Experiment gives unstrained ZnO (P63mc) a volume of 11.90 Å³/atom (293 K, diffraction). DFT-LDA gives zinc oxide (-2.4% equibiaxial strain in (10-10)) an average volume per atom of 11 Å³ per atom.

HSE06+D3(BJ) predicts that Sn2TiSe4Te2 [C2/m] (remark: doubtful: it relaxed to a cell whose proportions differ from the given one's by over 8%) has an average volume per atom of 25 Å³ per atom.

DFT (PBEsol) gives ScTiNi2 [P4/mmm, #123] an average volume per atom of 14 Å³ per atom.

r²SCAN+rVV10 gives RhCoP [P4/nmm, #129] an average volume per atom of 12 Å³ per atom.

WC gives AgCo2Al3 [P4/mmm, #123] an average volume per atom of 13 Å³ per atom.

HSE06 hybrid DFT gives BaFeAsO6 [P312, #149] (remark: not the ground state) an average volume per atom of 13 Å³ per atom.

PET-MAD-S 1.6 (machine-learned potential) gives CsNaI2 [P4/nmm, #129] an average volume per atom of 47 Å³ per atom.

r²SCAN+rVV10 gives TiZrTaSe6 [P3m1, #156] (+1.5% equibiaxial strain in (0001)) an average volume per atom of 24 Å³ per atom.

Measurements on CdO (Fm-3m) find a volume of 12.94 Å³/atom (diffraction). r2SCAN meta-GGA predicts that cadmium oxide [P63/mmc, #194] has an average volume per atom of 16 Å³ per atom.

HSE06 hybrid DFT predicts that In3Al2As2NP2 [Cm, #8] has an average volume per atom of 22 Å³ per atom.

r2SCAN meta-GGA predicts that BaScAuTe3 [Cmcm, #63] has an average volume per atom of 31 Å³ per atom.

PET-MAD-S 1.6 (machine-learned potential) gives Pb4GeSn3 [Amm2, #38] (-0.8% equibiaxial strain in (010)) an average volume per atom of 36 Å³ per atom.